HfSnO4 (P2_1/c, monoclinic) by DFT (PBE) => cell volume per atom 13 Å^3/atom
MoN (molybdenum mononitride) (P6_3/mmc, hexagonal) by PET-OMat-S (machine-learned potential) => cell volume per atom 10 Å^3/atom [experiment: MoN (P63mc): volume = 10.01 Å³/atom (diffraction)]
Co3Au (Pm-3m, cubic) by DFT (PBE) => cell volume per atom 13 Å^3/atom
SiGe3O8 (C2) by DFT (PBEsol) => cell volume per atom 15 Å^3/atom